Calculated properties

vdW-DF-cx run on Zn₆SSe₃Te₂ (P3m1, #156), neutral Zn vacancy (site 5 of 6), 36-atom supercell (remark: doubtful: the moment doesn't fit the electron count, so bands are partly filled on this k-mesh) finished: computed widest gap near the Fermi level = 0.868 eV, computed gap between filled and empty levels = 0.000 eV
r2SCAN+D3(BJ)-ATM run on AlGa₃O₆ (Cm, #8), neutral Ga vacancy (site 1 of 3), 30-atom supercell finished: computed widest gap near the Fermi level = 3.168 eV, computed gap between filled and empty levels = 0.000 eV; vs experiment: Al0.5Ga1.5O3 (alloy, monoclinic beta, C2/m): band gap = 5.15 eV (film, XPS energy loss onset)
HSE06@PBE run on gamma-GaSe (R3m), neutral Se interstitial, 28-atom cell finished: computed widest gap near the Fermi level = 1.298 eV, computed gap between filled and empty levels = 1.298 eV; vs experiment: undoped GaSe (R3m): band gap = 2.0 eV
PBE+D3(BJ) run on MoW₃Se₈ (Pmm2, #25), S substituting for Se (site 3 of 4), 1 of 16 replaced finished: computed widest gap near the Fermi level = 0.812 eV, computed gap between filled and empty levels = 0.812 eV
DFT-HSE06 run on willemite-II Si₃N₄ (I-43d, #220), neutral Si vacancy, 28-atom supercell finished: computed widest gap near the Fermi level = 3.003 eV, computed gap between filled and empty levels = 1.486 eV, net spin moment of the cell = 4 μB, largest spin moment on one atom = 0.532 μB; vs experiment: undoped Si3N4 (amorphous): band gap = 5.0 eV (stoichiometric)
DFT-PBE run on WSe₂, 2D form finished: computed widest gap near the Fermi level = 1.681 eV, computed gap between filled and empty levels = 1.681 eV
DFT (LDA) run on CuAu-ordered GaAlAs2 (P-4m2) finished: computed widest gap near the Fermi level = 1.028 eV, computed gap between filled and empty levels = 1.028 eV
HSE06@PBE run on SiGe (Imm2, #44), neutral Si-on-Ge antisite defect (site 4 of 5), 50-atom supercell finished: computed widest gap near the Fermi level = 0.997 eV, computed gap between filled and empty levels = 0.997 eV; vs experiment: Si0.5Ge0.5 (alloy, amorphous): optical gap = 1.43 eV (film, hydrogenated a-Si,Ge:H, about 50 at.% Ge, magnetron sputtered, Tauc plot)